Simulation summary

Within PBEsol, NbNiNO [P4/nmm] (remark: without LO-TO splitting) is found to have a highest zone-center phonon of 700 cm-1.
Sc3CoAg2 [Cmmm] was studied in PET-OMat-S (machine-learned potential) (remark: without LO-TO splitting), where its highest zone-center phonon equals 239 cm-1.
Within PBEsol, WNi8 [I4/mmm] (remark: without LO-TO splitting) is found to have a highest zone-center phonon of 299 cm-1.
MgSc2GeO6 [P-6m2] was studied in optPBE-vdW (remark: without LO-TO splitting), where its highest zone-center phonon equals 765 cm-1.
CaLiSeF [P4/nmm] was studied in PET-MAD-S 1.6 (machine-learned potential) (remark: without LO-TO splitting), where its highest zone-center phonon equals 443 cm-1.
Within SevenNet-0 (machine-learned potential), HfZr3SiO10 [R3m] (remark: without LO-TO splitting) is found to have a highest zone-center phonon of 734 cm-1.
Ca2YTe3 [P-3m1] was studied in PBEsol (remark: without LO-TO splitting), where its highest zone-center phonon equals 209 cm-1.
NaRuO3 [P21/c] was studied in PBEsol (remark: without LO-TO splitting), where its highest zone-center phonon equals 915 cm-1.
Within GFN1-xTB (tight binding), Pb3HgTe4 [P-43m] (remark: without LO-TO splitting) is found to have a highest zone-center phonon of 159 cm-1.
ordered Cd0.8Mg0.2S0.2Te0.8 [R3m] was studied in PET-OMAD-S (machine-learned potential) (remark: without LO-TO splitting), where its highest zone-center phonon equals 273 cm-1.
Within PBEsol, W4Mo3 [R-3m] (remark: without LO-TO splitting) is found to have a highest zone-center phonon of 229 cm-1.
C6H4F4Br2As2 [P-1] was studied in rVV10 (remark: without LO-TO splitting), where its highest zone-center phonon equals 3062 cm-1.
MnPt14Sn [P4/mmm] was studied in PBEsol (remark: without LO-TO splitting), where its highest zone-center phonon equals 203 cm-1.
Within LDA, gamma-TiAl [P4/mmm] (uniaxial [110] strain of +2.25%) (remark: without LO-TO splitting) is found to have a highest zone-center phonon of 319 cm-1.
Au2CuPbSe4 [I-42m] was studied in PET-OMat-S (machine-learned potential) (remark: without LO-TO splitting), where its highest zone-center phonon equals 185 cm-1.
ordered Ta0.625Nb0.375 [P4/mmm] was studied in SevenNet-l3i5 (machine-learned potential) (remark: without LO-TO splitting), where its highest zone-center phonon equals 170 cm-1.
Within HSE06, FeCu2Ga3 [P4/mmm] (remark: without LO-TO splitting) is found to have a highest zone-center phonon of 251 cm-1.
RuGe2 [P4/mmm] was studied in MACE-MPA-0 (machine-learned potential) (remark: without LO-TO splitting), where its highest zone-center phonon equals 277 cm-1.
Within PBEsol, double perovskite Ba2CdWO6 (3 GPa) (remark: without LO-TO splitting) is found to have a highest zone-center phonon of 860 cm-1. As measured, Ba2CdWO6 (Fm-3m) at ambient pressure has a highest zone-centre phonon of 845 cm⁻¹ (powder, Raman).
MgZn2Cl6 [C2/m] was studied in rVV10 (remark: without LO-TO splitting), where its highest zone-center phonon equals 317 cm-1.
LaGdNi4Ga2 [P-6m2] was studied in PET-OMat-S (machine-learned potential) (remark: without LO-TO splitting), where its highest zone-center phonon equals 238 cm-1.
Within r2SCAN, CrRuPd6 [P4/mmm] (remark: doubtful; without LO-TO splitting) is found to have a highest zone-center phonon of 215 cm-1.
Sc4LiAg3 [P4/mmm] was studied in HSE06 (remark: without LO-TO splitting), where its highest zone-center phonon equals 373 cm-1.
Ta3Si4Ge2 [C2] was studied in PET-OMAD-S (machine-learned potential) (remark: without LO-TO splitting), where its highest zone-center phonon equals 385 cm-1.